First-principles data

1. hexagonal GaS, +1.5% [0001] uniaxial strain: r²SCAN+D3(BJ) (remark: without LO-TO splitting) highest zone-center phonon 367 cm-1 [lab value: unstrained GaS (hexagonal layered, P63/mmc): highest zone-centre phonon = 360 cm⁻¹ (300 K, Raman spectroscopy)]
2. rhombohedral Sn2AlCuO6 (R3), at 8 gigapascals: SevenNet-0 (machine-learned potential) (remark: without LO-TO splitting) highest zone-center phonon 684 cm-1